Calculated properties

## orthorhombic ordered Na₀.₇₅Li₀.₂₅I (Cmmm), neutral sodium vacancy (V_Na) (site 1 of 2), 32 atoms per supercell
HSE06 results
theoretical largest energy gap near the Fermi level: 4.774 eV
theoretical highest occupied to lowest unoccupied eigenvalue gap: 0.000 eV

## orthorhombic ordered Mg₀.₂₅Zn₀.₇₅O (Cmcm), lithium-on-magnesium substitution (Li_Mg), 1 in every 4 substituted
HSE06 results
theoretical largest energy gap near the Fermi level: 3.172 eV
theoretical highest occupied to lowest unoccupied eigenvalue gap: 0.000 eV
lab value: Mg0.25Zn0.75O (alloy, wurtzite, P63mc): band gap = 3.8 eV (film, 300 K, optical absorption)

## MgCd3Se2Te2 (P3m1)
r2SCAN+D3(BJ)-ATM results
theoretical largest energy gap near the Fermi level: 0.811 eV
theoretical highest occupied to lowest unoccupied eigenvalue gap: 0.811 eV

## stannite-type HgCu₂GeS₄, B-on-Cu substitution, 1 in 8
PBEsol0+SOC results
theoretical largest energy gap near the Fermi level: 1.769 eV
theoretical highest occupied to lowest unoccupied eigenvalue gap: 1.769 eV
lab value: undoped HgCu2GeS4 (high-temperature orthorhombic, Pmn21): band gap = 1.6 eV

## monoclinic ordered Hg₀.₁₂₅Zn₀.₈₇₅Se (Pm)
PBE0 results
theoretical largest energy gap near the Fermi level: 2.393 eV
theoretical highest occupied to lowest unoccupied eigenvalue gap: 2.393 eV

## chalcopyrite CGSe, aluminum-on-gallium substitution (Al_Ga), 1 in every 8 substituted
HSE03 results
theoretical largest energy gap near the Fermi level: 1.256 eV
theoretical highest occupied to lowest unoccupied eigenvalue gap: 1.256 eV
lab value: undoped CuGaSe2 (chalcopyrite, I-42d): band gap = 1.73 eV (low temperature)

## Zn4S3Te (Amm2), neutral S vacancy (site 1 of 2), 32-atom cell
PBE0-1/3 results
theoretical largest energy gap near the Fermi level: 2.968 eV
theoretical highest occupied to lowest unoccupied eigenvalue gap: 2.968 eV

## orthorhombic ordered BaSe₀.₂₅Te₀.₇₅ (Pmmm), bismuth-on-tellurium substitution (Bi_Te) (site 2 of 2), 1 in every 12 substituted
GGA-PBEsol results
theoretical largest energy gap near the Fermi level: 1.012 eV
theoretical highest occupied to lowest unoccupied eigenvalue gap: 0.000 eV

## pinchite (Hg₅O₄Cl₂)
r2SCANh results
theoretical largest energy gap near the Fermi level: 1.278 eV
theoretical highest occupied to lowest unoccupied eigenvalue gap: 1.278 eV

## trigonal lithium iodate (P3), neutral hydrogen interstitial defect (Hᵢ), 30 atoms per supercell
GGA-PBEsol results
theoretical largest energy gap near the Fermi level: 2.100 eV
theoretical highest occupied to lowest unoccupied eigenvalue gap: 0.000 eV
lab value: undoped LiIO3 (P63): band gap = 4.37 eV (room-temperature experimental gap)

## Mg3Zn5S5Se3 (Pm), As substituting for Se (site 3 of 3), 1 in 6
HSE06 results
remark: doubtful: a missing or small moment may come from starting with too little spin, or none
theoretical largest energy gap near the Fermi level: 2.144 eV
net spin magnetic moment per cell: 0.000 μ_B
maximum spin magnetic moment on a single atom: 0.000 μ_B

## trirutile-type MgBi₂O₆, titanium-on-magnesium substitution (Ti_Mg), 1 in every 4 substituted
HSE06 results
theoretical largest energy gap near the Fermi level: 0.679 eV
theoretical highest occupied to lowest unoccupied eigenvalue gap: 0.000 eV
lab value: MgBi2O6 (P42/mnm): band gap = 1.8 eV (approximate, n-type conducting)

## Al2V2O7 (C2/c), neutral O vacancy (site 3 of 4), 44-atom cell
r2SCAN50 results
theoretical largest energy gap near the Fermi level: 3.871 eV
theoretical highest occupied to lowest unoccupied eigenvalue gap: 3.871 eV
net spin magnetic moment per cell: 10 μ_B
maximum spin magnetic moment on a single atom: 1.545 μ_B

## hexagonal Ba₄Nb₂O₉ (P6₃/m), tantalum-on-niobium substitution (Ta_Nb), 1 in every 4 substituted
SCAN results
theoretical largest energy gap near the Fermi level: 4.126 eV
theoretical highest occupied to lowest unoccupied eigenvalue gap: 4.126 eV

## orthorhombic Pb₂CdS₃ (Immm), neutral sulfur vacancy (V_S) (site 2 of 2), 30 atoms per supercell
r2SCAN50 results
theoretical largest energy gap near the Fermi level: 2.019 eV
theoretical highest occupied to lowest unoccupied eigenvalue gap: 2.019 eV

## tetragonal MgCd₅Te₆ (P4̄m2), selenium-on-tellurium substitution (Se_Te) (site 1 of 3), 1 in every 12 substituted
DD-PBE0 results
theoretical largest energy gap near the Fermi level: 1.616 eV
theoretical highest occupied to lowest unoccupied eigenvalue gap: 1.616 eV

## orthorhombic RbPS₃ (Immm), tin-on-phosphorus substitution (Sn_P), 1 in every 8 substituted
HSE06 results
theoretical largest energy gap near the Fermi level: 2.338 eV
maximum spin magnetic moment on a single atom: 0.199 μ_B

## rhombohedral trithorium tetranitride (R3̄m), yttrium-on-thorium substitution (Y_Th) (4-fold site), 1 in every 21 substituted
r²SCAN results
theoretical largest energy gap near the Fermi level: 1.869 eV
theoretical highest occupied to lowest unoccupied eigenvalue gap: 0.000 eV
lab value: undoped Th3N4 (R-3m): band gap = 1.7 eV

## triclinic thallium trichlorostannate (P1̄), gallium-on-tin substitution (Ga_Sn), 1 in every 6 substituted
DD-PBE0 results
remark: doubtful
theoretical largest energy gap near the Fermi level: 1.958 eV

## double perovskite Ba₂MgMoO₆
mBJ results
theoretical largest energy gap near the Fermi level: 2.827 eV
theoretical highest occupied to lowest unoccupied eigenvalue gap: 2.827 eV
lab value: band gap = 2.7 eV (powder, diffuse reflectance)

## Ag4TiTe4 (I-42m), Hf substituting for Ti, 1 in 4
sX-LDA results
theoretical largest energy gap near the Fermi level: 1.781 eV
theoretical highest occupied to lowest unoccupied eigenvalue gap: 1.781 eV

## monoclinic CsAgPSe₃ (P2₁/c), antimony-on-phosphorus substitution (Sb_P), 1 in every 4 substituted
r2SCANh results
theoretical largest energy gap near the Fermi level: 2.092 eV
theoretical highest occupied to lowest unoccupied eigenvalue gap: 2.092 eV
lab value: undoped CsAgPSe3 (P21/c): band gap = 2.55 eV (powder, 295 K, diffuse reflectance)

## SiO2 (P212121)
r2SCANh results
theoretical largest energy gap near the Fermi level: 7.266 eV
theoretical highest occupied to lowest unoccupied eigenvalue gap: 7.266 eV
lab value: SiO2 (amorphous): band gap = 8.9 eV (approximate)

## Sr4SnO6 (R-3c), Bi substituting for Sn, 1 in 4
r2SCAN+rVV10 results
remark: doubtful
theoretical largest energy gap near the Fermi level: 1.750 eV